We ran PBEsol on an arsenic substitutional on phosphorus in NaHgPO4 (Cmcm, orthorhombic) (1 in 4) and found that its computed largest eigenvalue gap in the neighborhood of the Fermi level is 1.647 eV and its computed electronic gap between occupied and empty levels is 1.647 eV.

When a lanthanum substitutional on niobium in cubic BaNbO3 (1 in 7) is calculated with r²SCAN+D3(BJ)-ATM+SOC, the DOS within ~0.4 eV of EF is 0.230 states/eV per atom.

We ran r²SCAN+D3(BJ)-ATM on Ti8C3N4 (C2/m, monoclinic) and found that its DOS within ~0.4 eV of EF is 0.324 states/eV per atom.

We ran SG4 on the (10-10) face of PtCu4Ga (P-3m1, trigonal) (10.8 Å film) and found that its DOS within ~0.2 eV of EF is 0.356 states/eV per atom.

Experimentally, YAlSi (Cmcm) has a volume of 19.57 Å³/atom (diffraction). When YAlSi (I4_1md, tetragonal) is calculated with r²SCAN, the V/N is 20.3 Å^3/atom.

We ran PBEsol on WNbCr2C3 (Cm, monoclinic) and found that its net magnetic moment μ is 0.11 Bohr magnetons per atom.

We ran SevenNet-l3i5 (machine-learned potential) on AgAu3Al4O8 (Imm2, orthorhombic) and found that its bulk modulus is 166 GPa.

We ran PBEsol on the (001) surface of Y3Te2Se (I4/mmm) (9.1 Å film) (remark: doubtful) and found that its workfunction is 3.14 eV.

We ran rVV10 on the neutral sulfur self-interstitial in BSF (Amm2, orthorhombic) (24-atom cell) and found that its max. displacement of host atoms is 1.025 Å.

We ran MACE-MPA-0 (machine-learned potential) on the (110) surface of MnN (I4/m) (5.3 Å film) and found that its surface formation energy is 0.51 J m-2.

When the (0 1 0) face of MnFe3Co2 (Cmmm, orthorhombic) (11.9 Å film) is calculated with HSE06, the net magnetic moment μ is 2.65 Bohr magnetons per atom.

When the neutral manganese self-interstitial in H4MnO2Br2 (C2/m, monoclinic) (36-atom cell, from the pure elements) is calculated with HSE06 (remark: not the ground state; doubtful: it includes the strain energy of another functional's geometry), the E_form is 1.24 eV.

When the (11-20) face of PdTe (R3m, rhombohedral) (5.5 Å film) is calculated with vdW-DF-cx, the DOS within ~0.2 eV of EF is 0.558 states/eV per atom.

When NaSbSeS (P2/m, monoclinic) is calculated with LAK (remark: doubtful), the directionally averaged hole effective mass (harmonic mean) is 0.847 mₑ.

When a neutral La vacancy (site 2 of 5) in La14InSn (P4/mmm) (32-atom cell) is calculated with r²SCAN, the DOS within ~0.4 eV of EF is 1.357 states/eV per atom.

We ran r²SCAN+D3(BJ) on a neutral sulfur vacancy (site 1 of 3) in Pt4S3Te5 (P3m1, trigonal) (36-atom cell) and found that its avg. 1NN radial relaxation around the defect (+ outward, − inward) is 0.056 Å and its max. displacement of host atoms is 0.134 Å.